Calculated properties

TiCo2PtSi4 (space group Pm), -3% uniaxial strain along [100]; GGA-PBE; distance from Pt to its farthest first-shell neighbor: 2.901 angstrom; average strain perpendicular to the loading direction: 1.664 %
PrBi2O4I (space group P4/mmm); r²SCAN; electronic DOS in a window of about ±0.2 eV centered on the Fermi energy: 0.288 states/eV per atom; electron spin polarization in an energy window around EF: 94.30 %; largest local magnetic moment (spin contribution): 1.765 Bohr magnetons
Zr2Ni2ZnGe (space group Amm2), -1% uniaxial strain along [010]; MACE-MPA-0 (machine-learned potential); elastic strain energy: 0.873 meV/atom; uniaxial stress (tension positive): -1.819 GPa
CaCoBO4 (space group Ccc2); PBE+U; largest local magnetic moment (spin contribution): 2.940 Bohr magnetons
NbTi3Si8 (space group Pmm2), +2% uniaxial strain along [100]; GGA-PBEsol; volume per atom: 14.2 Å³/atom
WSeTe (space group Pm); PBE+D3(BJ); volume per atom: 22.9 Å³/atom
GeSe (germanium monoselenide), ultrathin sheet; PET-OMat-S (machine-learned potential) (remark: doubtful: it relaxed to a cell whose proportions differ from the given one's by over 8%; without LO-TO splitting); top zone-centre optical mode: 244 1/cm
delta-WN (space group P-6m2); AM05; volume per atom: 10.1 Å³/atom [observed: volume = 10.23 Å³/atom (diffraction)]
zinc-blende InSb (space group F-43m); GGA-PBE; enthalpy of formation: -0.12 eV/atom [observed: formation enthalpy = -30.5 kJ/mol (cubic, 298 K)]
zinc blende beryllia, +1.6% biaxial strain in the (111) plane, other dimensions held; PBE0@PBE; calculated minimum vertical band gap: 9.534 eV [observed: unstrained BeO (P63mc): band gap = 10.59 eV (ground-state structure, not zinc-blende)]
Ba2TaIrO6 (space group P4/mmm), +4.5% biaxial strain in the (001) plane; r²SCAN; elastic strain energy: 60.46 meV/atom; avg. in-plane stress (+ = tension): 14.63 GPa
HfSn3S8, sheet; r²SCAN; reciprocal of the direction-averaged inverse hole effective mass: 0.380 m₀
CoPt2RuSi4 (space group Pm), at 1.5 GPa; r²SCAN; volume per atom: 13.7 Å³/atom
NbP (space group I41md), -1% biaxial strain in the (110) plane; GGA-PBEsol; volume per atom: 15.3 Å³/atom
MnNi (space group P-6m2); GGA-PBEsol (remark: not the ground state; doubtful); min. optical phonon freq. at Γ (imag. as negative): 185.5 1/cm
Ag8S (space group Immm), started as Immm; r²SCAN; lattice constant a: 6.007 angstrom; b: 7.360 angstrom; lattice parameter c: 7.882 angstrom; volumetric mass density: 8.530 g/cc; avg. NN distance rNN: 2.555 angstrom; d_min(Ag–any atom): 2.384 angstrom